Crystal & Space group & Case & Method & Theoretical electronic band gap [eV] & experiment \\
\hline
SnO$_2$ & P4$_2$/nmc, #137 & - & GW (G0W0@PBE) & 1.9 & SnO2 (tetragonal): band gap 3.6 eV (bulk value) \\
Cs$_2$PbO$_3$ & Cmcm, #63 & - & HSE06@PBE & 3.0 & - \\
SnS2 & I-42d & - & HSE06 & 3.0 & SnS2 (2H, P-3m1): band gap 2.2 eV (indirect) \\
Ba$_2$PbGeF$_{12}$ & C2/m, #12 & uniaxially strained by -3% along [010] & PBEsol & 3.3 & - \\
W3S5Se & Cm & +3% biaxial strain in the (001) plane, other dimensions held & PBE+D3(BJ) & 0.7 & - \\
GaP & - & - & HSEsol & 2.3 & band gap 2.34 eV (zinc blende, 10 K) \\
Lu$_2$CoRu$_5$B$_4$ & Cmmm, #65 & biaxially strained by +1% in the (010) plane & PBE & 0.0 & - \\
W$_2$SeTe$_3$ & P3m1, #156 & uniaxially strained by -2.4% along [11$\bar{2}$0] & PBE0 & 1.8 & - \\
Co$_3$NiSi$_8$ & I4/mmm, #139 & uniaxially strained by +1.5% along [110] & LDA & 0.0 & - \\
Ge2SeTe & P21/m & +1.2% shear strain between [010] and [100] & r²SCAN+rVV10 & 0.3 & - \\
W$_4$PI & P4mm, #99 & - & LDA & 0.0 & - \\
Ag4CuInSn2 & Pm & - & PBEsol & 0.0 & - \\
Ni2PCl & P-4m2 & - & r2SCAN & 0.0 & - \\
BiFeO$_3$ & R3c, #161 & spin polarization neglected & HSE06 & 0.0 & - \\
CoNi4Si10 & I4/mmm & -0.5% biaxial strain in the (001) plane & PBE & 0.0 & - \\
cubic CsPbBr3 & Pm-3m & +0.75% biaxial strain in the (001) plane & HSE06@PBE & 1.9 & - \\
BiSbS$_3$ & - & 2D sheet & TPSS & 1.6 & - \\
ScLuSi$_2$O$_7$ & C2, #5 & - & PBEsol & 4.7 & - \\
TiSi$_2$O$_6$ & C222, #21 & biaxially strained by -1.5% in the (001) plane & r2SCAN & 4.6 & - \\
InBNP & P3m1, #156 & at 4 gigapascals & PBE & 0.0 & - \\
SrCd$_2$As$_2$ & P$\bar{3}$m1, #164 & - & PBE+D3 & 0.3 & - \\
HgZnF$_4$ & Cmmm, #65 & - & LDA & 1.1 & - \\
HfZrS2Se2 & P-3m1 & - & HSEsol & 0.6 & - \\
AlN & - & biaxially strained by +1.5% in the (0001) plane & LDA & 3.9 & unstrained AlN (hexagonal, P63mc): band gap 6.28 eV (0 K) \\